Computed values

At the PBEsol level, MgCdHg2Se4 (space group P3m1) shows an atomic volume of 28.0 Å³ per atom.
At the HSE06 level, TaNbRu (space group Fmm2) shows an atomic volume of 16.4 Å³ per atom.
In experiments on SbNbO4 (Pna21), the volume is 13.47 Å³/atom (diffraction). According to r2SCAN, SbNbO4 (space group P21/c, monoclinic) has an atomic volume of 14.0 Å³ per atom.
As measured, unstrained Ti (P63/mmc) has a volume of 17.64 Å³/atom (diffraction). According to SG4, omega-phase Ti (ε_[1-100] = -1.2%, uniaxial) has an atomic volume of 16.4 Å³ per atom.